Crystal & Space group & Case & Theory & Remark & Result & observed \\
\hline
VTi3S4Te4 & P3m1 & - & r2SCAN+rVV10 & - & mean density of states in a window of roughly ±0.4 eV centred on E_F 0.507 states/eV per atom; spin polarization around the Fermi energy 20.22 %; maximum local spin moment 1.500 μB & - \\
C4H12F4O2Se2Sn2 & P-1, #2 & uniaxially strained by +2.4% along [100] & PET-MAD-S 1.6+D3(BJ) (machine-learned potential) & - & average volume per atom 12 Å³/atom & - \\
FeNi3 & Pmmn, #59 & (001) biaxial strain, ε_∥ = -3%, ε_⊥ = 0 & DFT (PBEsol) & - & magnetic moment 1.1 Bohr magnetons per atom & unstrained Fe0.25Ni0.75 (Pm-3m): saturation moment per atom 1.22 μB (single crystal, 300 K, atomically ordered, volume magnetization) \\
SrLaFe2O5 & P4/mmm & - & N12 & doubtful & average volume per atom 12 Å³/atom & - \\
rosiaite (PbSb2O6) & - & at a pressure of 7.5 GPa & WC & - & average volume per atom 14 Å³/atom & PbSb2O6 (P-31m) at ambient pressure: volume 14.54 Å³/atom (diffraction) \\
AgLaF4 & P4/mmm, #123 & - & hybrid DFT (HSE06) & - & average volume per atom 16 Å³/atom & - \\
CaZrN2 & P4/mmm & P2/m order with 67% unlike pairs & PET-OMAD-S (machine-learned potential) & - & average volume per atom 13 Å³/atom & - \\
Cu2Rb2STe & Amm2, #38 & uniaxially strained by -3% along [010] & DFT (PBEsol) & - & average volume per atom 33 Å³/atom & - \\
SnGeSc4Se8 & R3m, #160 & - & MACE-MPA-0 (machine-learned potential) & without LO-TO splitting & highest Γ-point phonon frequency 236 cm^-1 & - \\
AlGa3PAs3 & P3m1, #156 & - & PBEsol+SOC & - & hole conductivity effective mass (directional harmonic mean) 0.148 m0 & - \\
ZnRu3Ta8 & P4/mmm, #123 & at a pressure of 4 GPa & DFT-LDA & - & computed band gap E_g 0.0 eV & - \\
Mg4RhPdGe2 & P-6m2 & - & DFT (r2SCAN) & - & crystallographic density D_x 5.366 g/cm^3; mean NN distance 2.664 Å; cell length a 4.320 Å; c-axis length 8.651 Å; mean Rh-site bond distance (CN = 11) 2.761 Å & - \\
BaFePtO6 & P-31c & spins ferromagnetic & rSCAN & - & computed band gap E_g 0.0 eV & - \\
WTa2HfC3 & R3m, #160 & - & DFT (PBEsol) & - & average volume per atom 12 Å³/atom & - \\
C50H56F4N4S2 & P-1, #2 & - & PBE0 & - & computed E_g^dir 1.347 eV & - \\
BePb3S4 & P4/mmm, #123 & - & hybrid DFT (HSE06) & - & computed E_g^dir 0.789 eV & - \\